Simulation summary

crystal & symmetry & case & measured & method & remark & result \\
\hline
Li$_{6}$S$_{2}$Se & I4/mmm & - & - & optB88-vdW & - & orientationally averaged effective hole mass (harmonic average) 0.736 m0 \\
Cu$_{2}$NiCo & P4/mmm & - & - & MACE-MPA-0 (machine-learned potential) & - & lowest zone-center optical phonon frequency (negative if imaginary) 149.4 cm-1 \\
2H-SnS$_{2}$ & - & - & SnS2 (P-3m1): thermal conductivity = 3.45 W/(m K) (nanostructure, 16 nm, in the basal plane, 295 K, microfabricated thermoelectric measurement platform) & rVV10 & doubtful: two programs disagree under rVV10 & isotropic average of the lattice thermal conductivity tensor at 300 K 7.453 W m⁻¹ K⁻¹; lattice contribution to the thermal conductivity normal to the c axis at 300 K 10.20 W m⁻¹ K⁻¹; c-axis lattice thermal conductivity at 300 K 1.964 W m⁻¹ K⁻¹; orientation-averaged phonon thermal conductivity at 300 K for isotopically pure material 7.573 W m⁻¹ K⁻¹ \\
Rb$_{2}$Cd$_{2}$SnTe$_{4}$ & C2/m & fixed Cs$_{2}$Cd$_{2}$SnTe$_{4}$ cell & - & r2SCAN meta-GGA & - & relative permittivity ε$_{r}$ (electronic contribution, averaged over directions) 6.857; mean long-wavelength refractive index 2.619 \\
alpha-TiPd & - & - & - & MACE-MPA-0 (machine-learned potential) & without LO-TO splitting & highest phonon wavenumber at q = 0 (without LO–TO splitting) 215 cm-1 \\
LaPd$_{4}$Au & Cmmm & - & - & r2SCAN+SOC & - & ΔE$_{f}$ -0.66 eV/atom \\
LiCdInSe$_{3}$ & Cm & -1.2% isotropic strain within the (001) plane & - & HSE06 hybrid DFT & - & theoretical bandgap energy 2.04 eV \\
TiPtIn & P6$_{3}$/mmc & - & - & HSE06 hybrid DFT & - & ΔE$_{f}$ -0.68 eV/atom \\
Ga3AlSbAs3 & Pm & - & - & MACE-MPA-0 (machine-learned potential) & - & volume per atom 25.1 Å^3/atom \\
CrIr$_{3}$ & R$\bar{3}$m & - & - & r2SCAN meta-GGA & doubtful: two programs disagree under PBEsol & largest local magnetic moment (spin contribution) 2.393 μB \\
HfCuAl$_{5}$ & P4/mmm & - & - & r2SCAN meta-GGA & - & phonon contribution to the basal-plane electrical resistivity at 300 K 21.30 micro-ohm cm; c-axis ρ$_{e}$-ph at 300 K 25.30 micro-ohm cm; λ$_{ep}$ 0.746; electron mean free path λ (300 K) 5.678 nm \\
RbHI$_{2}$ & I4/mcm & - & - & r2SCAN meta-GGA & - & orientationally averaged effective hole mass (harmonic average) 0.885 m0 \\
HfS$_{2}$ & R$\bar{3}$m & - & - & LDA (VWN) & doubtful: it includes the strain energy of another functional's geometry & E − E_1T 10.14 meV/atom \\
BaAg2Ge3 & P6/mmm & - & - & PET-OMat-S (machine-learned potential) & - & isotropic shear modulus μ (Hill approximation) 21.77 GPa; Young's modulus (Voigt–Reuss–Hill average) 57.58 GPa; stiffness matrix element C11 82.50 GPa; stiffness matrix element C12 39.65 GPa; stiffness matrix element C13 33.72 GPa; stiffness matrix element C33 109.8 GPa \\
Rb$_{2}$CaThO$_{4}$ & P2/m & - & - & optB86b-vdW & - & volume per atom 18.3 Å^3/atom \\
Cd$_{6}$SeTe$_{5}$ & P$\bar{4}$m2 & - & - & GGA-PBEsol & - & lowest zone-center optical phonon frequency (negative if imaginary) 26.36 cm-1 \\
ZnHgSn2P3Sb & P1 & - & - & PBE0 & - & theoretical minimum direct energy gap 1.225 eV \\
K$_{3}$Na$_{6}$As$_{2}$P & Immm & -3% isotropic strain within the (010) plane & - & HSE06 hybrid DFT & - & maximum distance from K to its first-shell neighbors 3.157 angstrom; ε$_{zz}$ (z normal to the (010) plane) 2.548 % \\
Ag$_{2}$ZnCl$_{4}$ & I$\bar{4}$2m & - & - & PET-OMat-S (machine-learned potential) & without LO-TO splitting & highest phonon wavenumber at q = 0 (without LO–TO splitting) 267 cm-1 \\
Al$_{2}$B$_{3}$As$_{3}$Sb$_{2}$ & Imm2 & under 16 GPa pressure & - & HSE06 hybrid DFT & - & near-Fermi-level density of states (DOS, window half-width ≈ 0.2 eV) 0.148 states/eV per atom \\
Sc2GeSe4 & Fd-3m & - & - & GGA-PBEsol & - & conduction-band effective mass 0.56 m0 \\
CsBC & P-6m2 & - & - & GGA-PBEsol & - & incompressibility 112 GPa \\
YSc$_{3}$Al$_{4}$Pb$_{4}$ & Cm & - & - & rev-vdW-DF2 & doubtful: it includes the strain energy of another functional's geometry & ΔE$_{f}$ -0.22 eV/atom \\
CuNbO3 & C2/m & +2% biaxial strain in the (001) plane & - & r2SCAN meta-GGA & without LO-TO splitting & highest phonon wavenumber at q = 0 (without LO–TO splitting) 889 cm-1 \\